According to LDA, Sc$_4$Al$_3$N$_7$ (Cm, no. 8) has a computed width of the largest electronic gap close to E$_F$ of 0.450 eV and a computed ε(lowest unoccupied) − ε(highest occupied) of 0.450 eV. According to DD-RSH-CAM, the I$_{\mathrm{Te}}$ defect in Cs$_6$OTe$_2$ (P$\bar{3}$, no. 147) (1 in 6) has a computed width of the largest electronic gap close to E$_F$ of 2.190 eV and a largest atomic spin magnetic moment of 0.006 Bohr magnetons. According to HISS, GeBi$_4$Te$_7$ (P$\bar{3}$m1, no. 164) has a computed width of the largest electronic gap close to E$_F$ of 1.097 eV and a computed ε(lowest unoccupied) − ε(highest occupied) of 1.097 eV. Experiment gives GeBi4Te7 (P-3m1) a band gap of 0.17 eV (layered, alternating Bi2Te3 quintuple and GeBi2Te4 septuple layers, PbBi4Te7 type, single crystal, 23 K, ARPES). According to HISS, Ba$_7$Tl$_{12}$Zn$_2$S$_{14}$ (P1, no. 1) (far pair) has a computed width of the largest electronic gap close to E$_F$ of 1.611 eV and a computed ε(lowest unoccupied) − ε(highest occupied) of 1.611 eV. According to HSE06, W3MoSe3Te5 (P3m1) has a computed width of the largest electronic gap close to E$_F$ of 0.913 eV and a computed ε(lowest unoccupied) − ε(highest occupied) of 0.913 eV. According to HSE06, InAl$_7$PAs$_7$ (Cm, no. 8) has a computed width of the largest electronic gap close to E$_F$ of 2.045 eV and a computed ε(lowest unoccupied) − ε(highest occupied) of 2.045 eV. According to HSE06, wurtzite-stannite Cu2ZnGeS4 (Pmn21) has a computed width of the largest electronic gap close to E$_F$ of 1.831 eV and a computed ε(lowest unoccupied) − ε(highest occupied) of 1.831 eV. In the lab, Cu2ZnGeS4 (Pmn21) shows a band gap of 2.02 eV (wurtz-stannite, 300 K, indirect, average or recommended value). According to PBEsol, the neutral V$_{\mathrm{Al}}$ defect in Ta$_2$Co$_2$AlSb (I$\bar{4}$2d, no. 122) (24-atom cell) has a computed width of the largest electronic gap close to E$_F$ of 0.370 eV and a computed ε(lowest unoccupied) − ε(highest occupied) of 0.000 eV.